Computed values

crystal & symmetry & system & expt. & functional & remark & result \\
\hline
Fe₃GeO₅ & Pmn2₁ & - & - & PBE+U & - & cell volume per atom 12 Å³ per atom \\
Na4Cl3Br & I4/mmm & +1.5% biaxial strain in the (100) plane, other dimensions held & - & PBE & - & strain-induced change in total energy 1.193 meV atom⁻¹; average in-plane normal stress (+ tensile, − compressive) 0.779 GPa \\
Zn5Se2Te3 & Cm & - & - & PBEsol & - & ΔE_f -0.5 eV atom⁻¹ \\
MgHf2Zr & Pmm2 & - & - & PBE & - & density of electronic states g(E) within roughly 0.4 eV on either side of the Fermi level 1.019 states/eV per atom \\
Ag₃Cu₅O₄ & Cm & - & - & PBEsol & - & cell parameter a 6.282 angstrom; lattice parameter b 5.975 angstrom; lattice constant c 9.172 angstrom; ρ 6.922 g cm⁻³; average distance from each atom to its closest neighbor 1.886 angstrom; β (conventional cell) 100.6 degrees \\
Cu2SeTe & P-6m2 & - & - & optB88-vdW & - & ΔE_f 0.0 eV atom⁻¹ \\
BaO₆PbZr₂ & Pmm2 & -3% biaxial strain in the (001) plane & - & vdW-DF & doubtful & hole effective mass (harmonic mean over directions) 1.614 m_e \\
CLi₄OTe₆ & P-62m & - & - & RPBE & doubtful: it includes the strain energy of another functional's geometry & ΔE_f -0.2 eV atom⁻¹ \\
Li₄O₆TaY & C2 & - & - & PBE & - & cell volume per atom 10 Å³ per atom \\
ReSeTe & P-6m2 & - & - & LDA & - & magnetic moment 0.0 μB/atom \\
CdGe₄Mg₃O₈ & Pm & - & - & HSE06 & - & computed bandgap energy 2.4 eV \\
Au₇Pd & Cmmm & -1% uniaxial strain along [100] & - & PBE & - & density of electronic states g(E) within roughly 0.2 eV on either side of the Fermi level 0.324 states/eV per atom \\
Bi₄GeTe₇ & P-3m1 & - & formation enthalpy -191 kJ/mol (quantitative DTA) & LDA & doubtful: it includes the strain energy of another functional's geometry & ΔE_f -0.2 eV atom⁻¹ \\
MoO₈Sb₂V & Pc & - & - & PBE+U & - & maximum atom-resolved spin moment 1.910 μ_B \\
ε-CoSi & - & -2% biaxial strain in the (001) plane & - & PW91 & - & strain-induced change in total energy 11.44 meV atom⁻¹; average in-plane normal stress (+ tensile, − compressive) -8.345 GPa \\
CdAl2Se2Te2 & Ama2 & C2 order with 50% unlike pairs & - & optB88-vdW & doubtful: it includes the strain energy of another functional's geometry & energy relative to the C2 ordering with 67% unlike pairs 48.93 meV atom⁻¹ \\
BaAlSi & P-6m2 & -1% biaxial strain in the (0001) plane & - & AM05 & - & lowest zone-center optical phonon frequency (negative if imaginary) 108.0 1/cm \\
CdHg₅Te₆ & C2 & - & - & PBE & - & hole effective mass (harmonic mean over directions) 0.871 m_e \\
Br₂CuLi & - & sheet, +1% uniaxial strain in its plane, at right angles to a shortest lattice vector & - & PW91 & - & computed bandgap energy 2.3 eV \\
AsPSe3 & C2/m & - & - & PBE+D3(BJ) & doubtful: the gap is so narrow that the bands may be inverted & electron band mass 0.11 m_e \\
InTe & - & sheet, +1% uniaxial strain in its plane, at right angles to a shortest lattice vector & - & PBE & - & ionization potential (IP) 5.4 eV \\
BiKTe₂ & R-3m & - & - & SevenNet-0 (machine-learned potential) & - & ΔE_f -0.7 eV atom⁻¹ \\
Nb₃S₈W & P-6m2 & +2% biaxial strain in the (0001) plane & - & LDA (VWN) & doubtful & density of electronic states g(E) within roughly 0.4 eV on either side of the Fermi level 0.529 states/eV per atom \\
GePd₂Si & P4/mmm & - & - & PBEsol & - & density of electronic states g(E) within roughly 0.2 eV on either side of the Fermi level 0.402 states/eV per atom; average Fermi velocity 8.054 10⁵ m/s \\